Simulation summary

Compound & Space group & System & Method & Remark & Result & experiment \\
\hline
Nb2MoReSe8 & P3m1 & - & DFT (LDA) & - & density of states within about 0.4 eV of the Fermi energy 0.539 states/eV per atom & - \\
orthorhombic copper zinc silicon selenide & No. 31 & pressure: 2 GPa & DFT (LDA) & - & photon energy at which the absorption coefficient reaches 10 μm⁻¹ 2.242 eV; reflectance (589 nm) 31.81 %; refractive index at 589 nm 3.549; absorption index k at 589 nm 0.356; refractive index at 193 nm 1.970; absorption index k at 193 nm 2.151 & - \\
InNiF3 & Pm-3m & - & DFT-PBEsol & - & formation energy from the elements -1.61 eV per atom & - \\
tetragonal LiAgAl$_{2}$Se$_{4}$ & No. 121 & - & BLYP & - & mean atomic volume 25.9 Å³/atom & - \\
tetragonal TaFePt$_{2}$ & No. 139 & parallel (FM) spin order & WC & - & theoretical VBM–CBM gap 0.00 eV & - \\
AuLi2 & Immm & - & LDA (VWN) & - & theoretical VBM–CBM gap 0.00 eV & - \\
monoclinic LaIn$_{2}$BiSe$_{4}$ & No. 10 & - & DFT (r2SCAN) & - & photon energy at which the absorption coefficient reaches 10 μm⁻¹ 1.557 eV; reflectance (589 nm) 44.05 %; refractive index at 193 nm 0.911; absorption index k at 193 nm 1.843 & - \\
hexagonal platinum ditelluride & No. 186 & - & SCAN & doubtful: it includes the strain energy of another functional's geometry & formation energy from the elements -0.54 eV per atom & PtTe2 (P-3m1): formation enthalpy = -81 kJ/mol (powder, 298.15 K, calorimetry) \\